Computed values

According to HSE, a molybdenum dopant on a niobium site (Mo<sub>Nb</sub>) in triclinic Cu<sub>3</sub>Nb<sub>2</sub>O<sub>8</sub> [#2] (1 in 4) (remark: not the ground state; doubtful) has a theoretical width of the largest electronic gap close to E<sub>F</sub> of 1.738 eV. In the lab, Cu3Nb2O8 (P-1) shows a band gap of 2.5 eV (film, 145 nm, 295 K, UV-vis absorption edge). At the HSE06+D3(BJ) level, h-gallium telluride shows a theoretical width of the largest electronic gap close to E<sub>F</sub> of 0.599 eV and a theoretical occupied-unoccupied gap of 0.599 eV. When GaTe (P63/mmc) is measured, the smallest direct gap is 1.45 eV (film, optical transmission). According to HISS, a phosphorus dopant on an arsenic site (P<sub>As</sub>) in tetragonal BaMgAsF [#129] (1 in 8) has a theoretical width of the largest electronic gap close to E<sub>F</sub> of 2.485 eV and a theoretical occupied-unoccupied gap of 2.485 eV. According to GGA-PBEsol, a boron dopant on a tin site (B<sub>Sn</sub>) (site 1 of 2) in rhombohedral SnS<sub>2</sub> (tin disulfide) [#166] (1 in 12) has a theoretical width of the largest electronic gap close to E<sub>F</sub> of 0.310 eV and a theoretical occupied-unoccupied gap of 0.310 eV. Experimentally, undoped SnS2 (hexagonal, P-3m1) has a band gap of 2.3 eV. At the DD-RSH-CAM level, a cadmium dopant on a zinc site (Cd<sub>Zn</sub>) in stannite CuZn<sub>2</sub>InS<sub>4</sub> [#121] (25% Cd) shows a theoretical width of the largest electronic gap close to E<sub>F</sub> of 2.541 eV and a theoretical occupied-unoccupied gap of 2.541 eV. According to r²SCAN, the neutral boron vacancy (V<sub>B</sub>) (3-fold site) in orthorhombic CsB<sub>3</sub>H<sub>8</sub> (cesium octahydrotriborate) [#63] (72-atom cell) has a theoretical width of the largest electronic gap close to E<sub>F</sub> of 4.512 eV and a theoretical occupied-unoccupied gap of 1.125 eV. At the r2SCAN+D3(BJ)-ATM level, a thallium dopant on a cadmium site (Tl<sub>Cd</sub>) in tetragonal MgCdHg<sub>2</sub>S<sub>4</sub> [#121] (1 in 8) (remark: doubtful: the moment doesn't fit the electron count, so bands are partly filled on this k-mesh) shows a theoretical width of the largest electronic gap close to E<sub>F</sub> of 0.863 eV and a theoretical occupied-unoccupied gap of 0.000 eV. At the r2SCAN0 level, Pb4SnS5 [C2/m] shows a theoretical width of the largest electronic gap close to E<sub>F</sub> of 1.351 eV and a theoretical occupied-unoccupied gap of 1.351 eV. In experiments on Pb0.8Sn0.2S (alloy, Pnma), the band gap is 1.22 eV (295 K, diffuse reflectance).